C10H24Cu2N4O8 (P-1) (at 0.5 GPa) was studied in HISS (remark: not the ground state; doubtful), where its hole effective mass m_h* harmonically averaged over directions equals 2.501 m_e.
ordered W0.75Mo0.25O3 (I4mm, No. 107) (under biaxial strain of +2% in the (110) plane) was studied in DFT-PBEsol, where its V/N equals 14.3 Å³/atom.
α-CrO4Sr2 (I4/mmm, No. 139) (up-up-down spin configuration) was studied in hybrid DFT (HSE06) (remark: doubtful), where its computed E_gap equals 0.61 eV. When CrO4Sr2 (I4/mmm) is measured, the band gap is 0.3 eV (film, in-plane optical conductivity).
Within r2SCAN+rVV10, Br6Ca2Mn (R-3, No. 148) is found to have a C44 of 5.53 GPa, a maximum local spin moment of 4.520 μB and a Poisson's ratio ν_H in the Hill approximation of 0.269.